Calculated properties

## Zn₃Au₂ [#164]
r2SCAN+rVV10, from the Fermi surface results
direction-averaged plasma frequency: 7.72 eV

## delafossite ScCuO₂ [#166]
r2SCANh results
calculated minimum vertical gap between the valence and conduction bands: 3.29 eV
crystal density: 4.60 g/cm^3
energy relative to competing phases: 0 meV/atom
expt.: optical gap 3.88 eV (3-layer polytype, powder, UV-vis absorption spectra)

## CoBe4Al [F-43m]
r2SCAN results
calculated minimum vertical gap between the valence and conduction bands: 0.76 eV

## ZrGeO₄ [#88]
r2SCAN results
E_form: -2.80 eV/atom

## PbSe₂ [#205]
r2SCAN+rVV10 results
bulk elastic modulus: 43 GPa

## Mn₂N [#136]
r2SCAN results
crystal density: 6.03 g/cm^3
energy relative to competing phases: 5 meV/atom
cohesive energy per atom: 4.24 eV/atom
electronic DOS g(EF): 0.29 per eV per atom
expt.: Mn2N (phase not stated): density 6.51 g/cm³ (X-ray)

## Sc₂AgTlTe₄ [#63], (010) slab
r2SCAN results
surface energy per unit area: 0.18 J/m^2

## Hf₃ScN₄ [#166]
isotropic Eliashberg theory in r2SCAN results
Tc (isotropic Migdal–Eliashberg): 8.4 K

## ordered ScGa₀.₅Al₂.₅ [#107]
r2SCAN results
E_form: -0.44 eV/atom

## WMoSe4 [P-6m2]
a fit to the RPA's screening (on r2SCAN's bands) results
screening parameter: 1.34 Å⁻¹

## PtAu2Al6 [P-3m1]
r2SCAN results
E_form: -0.65 eV/atom

## Ba3Be4Si4B4O21 [Pmn21]
HSE06 results
calculated minimum vertical gap between the valence and conduction bands: 8.19 eV

## BiCa₂ [#139]
Boltzmann equation in r2SCAN+rVV10 results
off-diagonal share of the phonon thermal conductivity at 300 K (r2SCAN including dispersion interactions): 4.00 %
ratio of maximum to minimum directional lattice thermal conductivity at 300 K from the Boltzmann transport equation with the r2SCAN functional: 1.21
κ_lat along the lowest-conductivity axis (T = 300 K, BTE, r²SCAN): 2.59 W m⁻¹ K⁻¹
r2SCAN+vdW average phonon linewidth-to-frequency ratio at 300 K: 2.2 %
κl,avg (300 K, phonon BTE, r2SCAN): 2.95 W m⁻¹ K⁻¹

## ZnCdTeSe [#160]
r2SCAN+rVV10 results
lattice thermal conductivity along the most conductive direction at 300 K (BTE, r2SCAN): 7.02 W m⁻¹ K⁻¹

## Cu₂Li [#227], spin-orbit: if heavy
r2SCAN with the coupling to phonons results
γ (r2SCAN, with SOC correction if any): 2.75 mJ/(mol K²)

## Hf₂BTe MAX phase, (0001) slab
r2SCAN results
surface energy per unit area: 1.06 J/m^2

## ZnSb2O6 [P42/mnm], (201) surface
r2SCAN results
surface energy per unit area: 1.41 J/m^2

## Ga₄CuAs₃Se₂ [#119]
HSE06 results
volume per atom: 22.6 Å³ per atom

## Ag3Sn2Ge3P6 [I-43m]
r2SCAN+rVV10 results
magnetic moment: 0.00 μB/atom

## V₂C [#164], (0001) slab
r2SCAN results
E_vac − EF: 4.77 eV

## TiSiAs [P4/nmm]
PBEsol results
G: 106 GPa
elastic modulus (E): 253 GPa

## Pd₄BaSb₄ [#63]
r2SCAN results
volume per atom: 23.8 Å³ per atom

## Nb₂Au₃Ag₃Te₈ [#160], temperature: 300
r2SCAN+rVV10 results
lattice contribution to the c-axis thermal conductivity at 300 K from Boltzmann transport theory at the r2SCAN level: 1.99 W m⁻¹ K⁻¹

## Ru₄Zr₂ScEr [#99], (114) slab
r2SCAN results
surface energy per unit area: 2.22 J/m^2